Computed values

optPBE-vdW predicts that the (10-10) surface of ScZn2 (space group P63/mmc) (13.5 Å film) has an E_vac − EF of 3.61 eV.

r2SCAN meta-GGA gives a neutral Sn vacancy defect (Vac_{Sn}) in ZrRuFeSn (space group F-43m, No. 216) (32-atom cell) a mean outward relaxation of the nearest neighbours around the defect of -0.052 Å and a displacement d_max of the most displaced host atom of 0.081 Å.

DFT (PBEsol) gives Sn incorporated on the Cr sublattice (Sn_{Cr}) in CrVMoO7 (space group P-1, No. 2) (1 in 4) (remark: doubtful) a calculated widest gap in the density of states around EF of 0.736 eV.

r2SCAN meta-GGA gives CaPbSn2Te4 (space group Imma, No. 74) a lattice parameter a of 9.091 Å, a b-axis lattice constant of 9.116 Å, a c-axis length of 12.88 Å, a crystallographic density Dx of 6.192 g/cc, a mean distance to the closest neighbouring atom of 3.201 Å and a Te–neighbour distance averaged over the 6 closest atoms of 3.219 Å.

r2SCAN meta-GGA gives the (100) surface of ScMo5 (space group C2/m) (19.1 Å film) a calculated band gap of 0.00 eV.

DFT (PBEsol) gives a Ca2YAu2AgIn3(010) slab (space group Amm2, No. 38) (6.8 Å film) an E_vac − EF of 3.09 eV.

SevenNet-0 (machine-learned potential) predicts that Y2Sb (space group I4/mmm, No. 139) has a stiffness matrix element C44 of 18.30 GPa, a Poisson's ratio νH in the Hill approximation of 0.345, an aggregate compressional wave velocity VP of 3.886 km s⁻¹, a vt (polycrystal) of 1.889 km s⁻¹ and a Debye temperature from elastic constants of 207.0 K.

r2SCAN+SOC predicts that a Nb4VC5(110) slab (space group C2/m, No. 12) (11.8 Å film) (remark: doubtful: it includes the strain energy of another functional's geometry) has a surface formation energy of 3.12 J m⁻².

DFT (PBEsol) predicts that Mg11AuZn2Ga2 (space group P1, No. 1) (middle pair) has a lattice parameter a of 8.367 Å, a b-axis lattice constant of 9.592 Å, a c-axis length of 9.580 Å and a minimum Au–Au separation of 4.173 Å.

r2SCAN meta-GGA predicts that a neutral Al antisite on the Zr site (Al_{Zr}) in Zr2TiAl3 (space group P63/mmc, No. 194) (36-atom cell) has a density of states within about 0.4 eV of the Fermi energy of 0.788 states/eV per atom.

DFT (PBEsol) gives Na incorporated on the Li sublattice (Na_{Li}) in LiIrF6 (space group R-3, No. 148) (1 in 4) a density of states within about 0.4 eV of the Fermi energy of 0.520 states/eV per atom, a spin polarization near the Fermi level of -91.64 %, a net spin magnetization integrated over the cell of 8 μB and a largest local magnetic moment (spin contribution) of 0.988 μB.

r2SCAN meta-GGA predicts that a neutral native Zn interstitial (Zn_{i}) in ZnO (space group Pbca, No. 61) (32-atom cell) has a calculated widest gap in the density of states around EF of 1.114 eV and a calculated gap between the highest occupied and lowest unoccupied levels of 1.114 eV. As measured, undoped ZnO (phase not stated) has a band gap of 3.37 eV (bulk literature value).

MACE-MPA-0 (machine-learned potential) gives Ga substituting for Ge in Mn2Ge (space group P63/mmc) (1 in 12) an energy of substitution of 0.13 eV.

r2SCAN meta-GGA predicts that an In3Al2PSb4(11-20) slab (space group R3m, No. 160) (8.8 Å film) has a mean distance to the closest neighbouring atom of 2.632 Å, a slab thickness between the outermost nuclei of 7.676 Å and a shortest nearest-neighbor distance of 2.310 Å.

rVV10 gives a neutral native Mo interstitial (Mo_{i}) in MoO2Cl2 (space group Cc, No. 9) (30-atom cell, from the pure elements) an energy of formation of 0.61 eV.

DFT (PBEsol) predicts that a W3GeSi5(110) slab (space group I4mm, No. 107) (4.6 Å film) has an E_vac − EF of 4.53 eV.

HSE06 hybrid DFT gives vanadium incorporated on the Al sublattice (site 1 of 3) in h-TiAl2 (1 in 24) (remark: doubtful) a net spin magnetization integrated over the cell of 1.659 μB.

DFT (PBEsol) predicts that Li2CdSiTe3Se (space group Cm, No. 8) has a ΔEf of -0.56 eV atom⁻¹.

r2SCAN+SOC gives a CdZn3S2Te2(11-20) slab (space group P3m1, No. 156) (6.2 Å film) a calculated direct gap Eg,dir of 2.151 eV.

DFT (PBEsol) predicts that PdCuAsO (space group P4/nmm) has a frequency of the lowest Γ-point optical mode (negative values denote imaginary frequencies) of 23.08 cm⁻¹.

r2SCAN meta-GGA predicts that an YGaF6(001) slab (space group Fm-3m, No. 225) (12.2 Å film) has a surface formation energy of 0.74 J m⁻².

HISS predicts that a GaAl3As3Sb(11-20) slab (space group P3m1, No. 156) (10.2 Å film) (remark: doubtful: it includes the strain energy of another functional's geometry) has a surface formation energy of 0.65 J m⁻².

HISS gives Sc8C3O (space group R-3m) a density of states within about 0.4 eV of the Fermi energy of 0.429 states/eV per atom.

DFT (PBEsol) gives Hf incorporated on the Zr sublattice (Hf_{Zr}) (11-fold site) in Zr6Bi2As (space group P31m, No. 157) (1 in 18) an energy of substitution of 0.42 eV.

optB88-vdW predicts that a LaTaGe(100) slab (space group P4/nmm, No. 129) (10.1 Å film) has a density of states within about 0.2 eV of the Fermi energy of 1.038 states/eV per atom.

DFT (PBEsol) gives YSc4Al3N8 (space group R3m, No. 160) a stiffness matrix element C33 of 476.4 GPa, a stiffness matrix element C44 of 143.4 GPa and a Poisson's ratio νH in the Hill approximation of 0.224.

HSE06 hybrid DFT predicts that AgAlO2 (space group Pna21, No. 33) has an atomic volume of 12.8 Å³ per atom. Experiment gives AgAlO2 (Pna21) a volume of 12.73 Å³/atom (diffraction).

r2SCAN+rVV10 predicts that I incorporated on the Te sublattice (I_{Te}) in Pb2SeTe (space group Pmmn, No. 59) (1 in 8) has an energy of substitution of -0.02 eV.

HSE06 hybrid DFT gives an YScAuAg(110) slab (space group F-43m, No. 216) (7.4 Å film) an E_vac − EF of 3.36 eV.

r2SCAN+D3(BJ) predicts that a sheet of NbSe2IBr (space group P-1) (2 layers) has a mean distance to the closest neighbouring atom of 2.585 Å, a thickness t measured between outermost atomic centres of 11.20 Å and an average interlayer distance d of 6.833 Å.

DFT (PBEsol) predicts that the (001) surface of ThPt2 (space group I4/mmm) (14.3 Å film) has a surface formation energy of 1.19 J m⁻².

r2SCAN meta-GGA gives Cd incorporated on the Li sublattice (Cd_{Li}) in antifluorite Li2O (3.85% Cd) a net spin magnetization integrated over the cell of 1 μB and a largest local magnetic moment (spin contribution) of 0.154 μB.